Computed values

Calculations on a (010)-oriented Ga3NPAs surface (Cm) (5.5 Å thick film) with DFT (PBEsol) yield a calculated E_g (direct) of 0.940 eV.
With PBE+D3(BJ), we obtain for a (110) surface slab of MgO (~8 Å thick) a calculated E_g (direct) of 3.087 eV.
Calculations on the (100) surface of rutile-type ZrO2 (P42/mnm) (4.9 Å film) with HSE06@PBE yield a calculated E_g (direct) of 6.119 eV. In the lab, bulk ZrO2 (monoclinic, P21/c) shows a smallest direct gap of 5.3 eV (electron energy loss spectroscopy).
With DFT-LDA, we obtain for a (001)-oriented TiGe2O6 surface (C2) (11.6 Å thick film) a calculated E_g (direct) of 3.524 eV.
With PBE0@PBE, we obtain for a (100)-oriented GeSiN2O surface (P2_1) (14.5 Å thick film) a calculated E_g (direct) of 5.243 eV.
With HSE06 hybrid DFT, we obtain for TiHfO4 (C2) a calculated E_g (direct) of 4.449 eV.
Calculations on the (11-20) surface of KYS2 (R-3m) (10.1 Å film) with HSE06@PBE yield a calculated E_g (direct) of 3.218 eV.
With HSE06@PBE, we obtain for a free-standing 2D crystal of In2SeS (P6_3mc) (1 ML) a calculated E_g (direct) of 2.526 eV.